Simulation summary

* CuAl2-type AgIn₂: DFT-HSE06 volume 23 Å³ per atom [lab value: volume 22.17 Å³/atom (diffraction)]